First-principles data

With r2SCAN0, we obtain for CsSiS3 (space group P-1) a theoretical minimum vertical band gap of 4.425 eV.
Calculations on MgSe<sub>3</sub>TeZn<sub>3</sub> (space group Pmm2) with AM05+U yield a theoretical minimum vertical band gap of 1.419 eV.
Calculations on yttrium platinum antimonide (YPtSb) (space group F-43m) (under uniaxial strain of -1.5% in the [111] direction) with LDA (VWN) (remark: doubtful: the gap is so narrow that the bands may be crossed or inverted) yield a theoretical minimum vertical band gap of 0.088 eV. Experimentally, unstrained YPtSb (F-43m) has a band gap of 0.16 eV (high-temperature resistivity).
With PBEsol0, we obtain for As<sub>2</sub>BRb<sub>3</sub> (space group C2/c) (at 4.5 GPa) a theoretical minimum vertical band gap of 3.058 eV.
Calculations on HfZr2TiO8 (space group P-42m) (-0.5% biaxial strain in the (100) plane) with GW (G0W0@r2SCAN) yield a theoretical minimum vertical band gap of 5.394 eV.
Calculations on RbHgAlF6 (space group P312) (on the lattice of RbHgGaF6) with N12 yield a theoretical minimum vertical band gap of 3.539 eV.
Calculations on Pb<sub>3</sub>SSe<sub>2</sub>SnTe (space group Pmm2) (under uniaxial strain of +1% in the [100] direction) with r²SCAN yield a theoretical minimum vertical band gap of 0.476 eV.
With LDA, we obtain for monoclinic silver carbonate (at 8 GPa) a theoretical minimum vertical band gap of 1.235 eV.
With GGA-PBEsol, we obtain for Al<sub>2</sub>GaN<sub>4</sub>Y (space group Pmm2) a theoretical minimum vertical band gap of 2.492 eV.
With HSEsol, we obtain for C<sub>2</sub>SiTi (space group R3m) (at 12 GPa) a theoretical minimum vertical band gap of 2.224 eV.
Calculations on NaCl-type cadmium sulfide (under uniaxial strain of -0.5% in the [110] direction) with r²SCAN yield a theoretical minimum vertical band gap of 2.320 eV. Experiment gives unstrained CdS (P63mc) a band gap of 2.41 eV.
Calculations on AlGaMgO<sub>4</sub> (space group R3m) with r²SCAN yield a theoretical minimum vertical band gap of 3.798 eV.
With vdW-DF-cx, we obtain for K<sub>2</sub>S<sub>4</sub>SnTh (space group P2/m) a theoretical minimum vertical band gap of 1.700 eV.
With HSE06, we obtain for LiPbRuTa (space group F-43m) a theoretical minimum vertical band gap of 1.930 eV.
Calculations on Al<sub>3</sub>As<sub>4</sub>Ga<sub>2</sub>P (space group Imm2) with r2SCAN+SOC yield a theoretical minimum vertical band gap of 1.690 eV.
With GW (G0W0@r2SCAN), we obtain for CdF<sub>6</sub>Si (space group R-3) a theoretical minimum vertical band gap of 9.691 eV.